## 2H-CuAlO2 (P63/mmc), -1% biaxial strain in the (11-20) plane
DD-RSH-CAM results
theoretical band gap: 4.4 eV

## AlBGaInSb4 (I-4)
PBE0 results
theoretical band gap: 1.6 eV

## C3N3Nb5Ta (P3m1)
HSE06 results
theoretical band gap: 0.0 eV

## OS7Si4 (P1)
HSE06 results
theoretical band gap: 3.6 eV

## Ga7InS2Se6 (P3m1)
HSEsol+SOC results
theoretical band gap: 1.7 eV

## chalcopyrite MgP2Sn, +1.2% uniaxial deformation along [110]
PBEsol results
theoretical band gap: 1.2 eV

## intermetallic NbTi4Mo (P3m1)
HSE06 results
theoretical band gap: 0.0 eV

## MgCrF6 (magnesium chromium fluoride) (R-3)
HSE06 results
remark: doubtful
theoretical band gap: 3.1 eV

## CdSb4SeTl4 (R3m)
HSE12s results
theoretical band gap: 0.0 eV

## gallium vanadate (P2/c)
HSE06 results
theoretical band gap: 2.9 eV

## intermetallic HfZrPd2 (Pmmm)
PBEsol results
theoretical band gap: 0.0 eV

## Ge2SeTe (R3m)
HSE06 results
theoretical band gap: 0.5 eV

## cobalt(III) bromide (C2/m), lattice fixed to that of RhBr3
LDA results
theoretical band gap: 0.5 eV

## AgAlO2 (I-42d)
DD-r²SCANH results
theoretical band gap: 3.1 eV
lab value: AgAlO2 (β, cristobalite type): band gap = 2.95 eV

## ORb2Se2Zn2 (C2/m), +2% uniaxial deformation along [100]
PBEsol+D3(BJ)+U results
theoretical band gap: 1.9 eV

## Ba4Hf3PbO12 (barium hafnium lead oxide) (P4/mmm)
LDA results
theoretical band gap: 1.4 eV

## Ca2VO3 (calcium vanadium oxide) (Immm), +0.8% uniaxial deformation along [010]
r²SCAN+D3(BJ) results
theoretical band gap: 2.2 eV

## germanium monosulfide (P3m1), (0001) in-plane biaxial strain of +2%
LDA results
remark: doubtful: it relaxed to a cell whose proportions differ from the given one's by over 8%
theoretical band gap: 0.0 eV
lab value: unstrained GeS (orthorhombic, Pnma): band gap = 1.8 eV

## AuAlSe2 (gold aluminum selenide) (P2/c)
sX-LDA results
theoretical band gap: 1.5 eV

## Al2BP3 (P3m1), -1.5% biaxial strain in the (0001) plane, other dimensions held
HSE06 results
theoretical band gap: 1.6 eV

## AuLaSSrTe2 (Cmcm)
WC results
theoretical band gap: 0.7 eV

## zincblende magnesium selenide
HSE06 results
theoretical band gap: 3.6 eV
lab value: band gap = 4.05 eV (zinc blende, 300 K)

## MgZn3Te4 (P-43m), -1.5% biaxial strain in the (110) plane
LDA results
theoretical band gap: 1.4 eV
lab value: unstrained MgZn3Te4 (alloy, F-43m): band gap = 2.4 eV (UV-vis-NIR transmittance)

## BaMgO2 (barium magnesium oxide) (P4/mmm)
r²SCAN+D4 results
theoretical band gap: 0.7 eV

## SnGe3Se3Te (Pm), -2.4% biaxial strain in the (001) plane, other dimensions held
HSE06 results
theoretical band gap: 0.6 eV

## InCuSnS3 (indium copper tin sulfide) (P21/m)
HSE06 results
theoretical band gap: 1.5 eV

## Ge3N8PbSi2 (R3m)
revPBE0+SOC results
theoretical band gap: 3.7 eV

## HfS3Se5Sn3 (P3m1)
r²SCAN+SOC results
theoretical band gap: 0.7 eV

## RuB2 (Pmmn)
HSE12 results
theoretical band gap: 0.0 eV
lab value: band gap = 0 eV (orthorhombic layered, puckered boron honeycomb, metallic, no gap)

## YCuOTe (P4/nmm)
HISS results
theoretical band gap: 2.4 eV

## AlB2N3 (P-4m2), (001) in-plane biaxial strain of +1.5%
HSE06 results
theoretical band gap: 3.6 eV

## CdS4Te2Zn5 (Cm)
DD-r²SCANH results
theoretical band gap: 2.2 eV